Calculated properties

formula  space group  case  functional  remark  result  experiment
HfTiN2  Pmmn  +3.6% shear strain between [010] and [001]  SevenNet-l3i5 (machine-learned potential)  -  strain energy 3.593 meV atom⁻¹; shear stress σs 2.991 GPa  -
Sc₂Ge₂Te₅  P3̄m1  -  DFT-LDA  -  ΔHf -0.71 eV per atom  -
NiFe  Pm3̄m  -  DFT (PBE)  -  density of states within about 0.2 eV of the Fermi energy 1.532 states/eV per atom; spin polarisation of the electronic states near the Fermi level -81.69 %; largest atomic spin magnetic moment 2.743 Bohr magnetons  NiFe (alloy, Fm-3m): ordered moment = 2.6 μB (for Fe, neutron diffuse scattering)
Ta₃TiSi₈  C222  uniaxial [010] strain of -1.2%  LAK  -  volume per atom 14.5 Å3/atom  -
ZrTiCl8  P2  +0.5% biaxial strain in the (001) plane  r2SCAN+D3(BJ)  -  length of lattice vector a 6.101 Å; b 7.297 Å; unit-cell edge length c 6.188 Å; crystal density 2.688 g/cm3; average distance from each atom to its closest neighbor 2.324 Å; shortest bond length from Ti to its first coordination sphere 2.180 Å  -
HgSb  Pbca  -  hybrid DFT (HSE06)  -  computed VBM–CBM gap 0.00 eV  -
Ga4N3P  Imm2  -  PET-OMAD-S+D3(BJ) (machine-learned potential)  -  volume per atom 13.1 Å3/atom  -
CdVAsO6  P-1  -  PET-MAD-S 1.6 (machine-learned potential)  -  compression modulus 53 GPa  -
cubic perovskite lanthanum aluminate  -  -  DFT (PBEsol)  -  volume per atom 10.7 Å3/atom  volume = 11.08 Å³/atom (diffraction)
ordered Mg₀.₂₅Zn₀.₇₅S  P3m1  (0001) plane strained biaxially by +1.5%  r2SCAN+D3(BJ)  -  volume per atom 20.4 Å3/atom  -
lead hafnate  P4mm  -  GLLB-SC  -  computed VBM–CBM gap 4.31 eV  PbHfO3 (perovskite, Pbam): band gap = 3.4 eV (optical measurement)
LiCdPO4  I-4  -  MACE-MPA-0 (machine-learned potential)  without LO-TO splitting  ω_max(Γ) 953 1/cm  -
Ga₆AlN₇  C2/m  (100) biaxial strain, ε∥ = +1%, ε⊥ = 0  SevenNet-l3i5 (machine-learned potential)  -  strain energy 2.853 meV atom⁻¹; average in-plane stress (tensile positive) 4.657 GPa  -
PbFe₂TiO₆  R3  in the unit cell of BaFe₂TiO₆  PBE+U  -  total magnetic moment per atom 0.00 Bohr magnetons per atom  -
La2TaAsO8  Cm  -2% biaxial strain in the (001) plane  DFT (PBEsol)  -  computed VBM–CBM gap 2.33 eV  -
TiPbS2Se2  P3m1  +0.75% biaxial strain in the (0001) plane  rev-vdW-DF2  -  computed VBM–CBM gap 0.00 eV  -
NbW₃S₄Se₄  Pm  -  r2SCAN+D3(BJ)  -  length of lattice vector a 5.663 Å; b 3.276 Å; unit-cell edge length c 12.66 Å; crystal density 7.696 g/cm3; average distance from each atom to its closest neighbor 2.450 Å; ∠(a, c) of the conventional cell 90.24 deg  -
HfZrMo4N6  C2/m  on the lattice of HfZrTi4N6  PW91  -  density of states within about 0.4 eV of the Fermi energy 0.546 states/eV per atom  -
molybdenum disulfide  -  two-dimensional crystal  DFT (PBEsol)  -  valence band maximum below the vacuum level 5.94 eV  -
Sr₂HfSnO₆  P4/m  -  DFT (r2SCAN)  doubtful: it includes the strain energy of another functional's geometry  ΔHf -3.15 eV per atom  -
trigonal Se  P3221  at 2 GPa  PBE+D3(BJ)  -  computed minimum direct band gap 0.262 eV  Se (P3221) at ambient pressure: smallest direct gap = 1.95 eV (at an unstated temperature)
PdIn  Pm3̄m  pressurized to 9 GPa  PET-OMAD-S (machine-learned potential)  -  volume per atom 16.1 Å3/atom  -
cotunnite-type CaH2  Pnma  -  optB88-vdW  -  volume per atom 11.6 Å3/atom  volume = 11.98 Å³/atom (diffraction)
ordered In₀.₂₅Ga₀.₇₅N  P3m1  under uniaxial strain of -3% in the [0001] direction, other dimensions fixed  HSE06@PBE  -  computed VBM–CBM gap 2.12 eV  In0.25Ga0.75N (alloy, wurtzite, P63mc): band gap = 2.71 eV (film, spectroscopic ellipsometry)
PbLi₂Sn  Fm3̄m  applied [110]–[001] shear of +1.5%  DFT (PBE)  without LO-TO splitting  ω_max(Γ) 264 1/cm  -
gold(I) iodide  P4₂/ncm  -  DFT-LDA  -  direction-averaged optical dielectric constant 8.018; directionally averaged long-wavelength refractive index 2.832  -
PbCdS₂  R3̄m  -  DFT-LDA  -  conduction-band effective mass 0.22 m_0  -
GaSb₃As₄  R3m  -  PET-OMat-S (machine-learned potential)  -  volume per atom 34.1 Å3/atom  -
GeC₅Si₂  Cm  -  HSE06@PBE  -  computed VBM–CBM gap 2.05 eV  -
Al3AsP2  P3m1  -  DFT (r2SCAN)  -  crystal density 2.837 g/cm3; average distance from each atom to its closest neighbor 2.382 Å; length of lattice vector a 3.917 Å; unit-cell edge length c 9.595 Å; average of the 4 shortest interatomic distances from the P site 2.384 Å  -
GaHF2  P4/mmm  -  DFT-LDA  -  computed minimum direct band gap 1.628 eV  -
YScAlN₃  Imm2  -  DFT (r2SCAN)  -  direction-averaged hole mass mh (harmonic mean) 0.432 m_0  -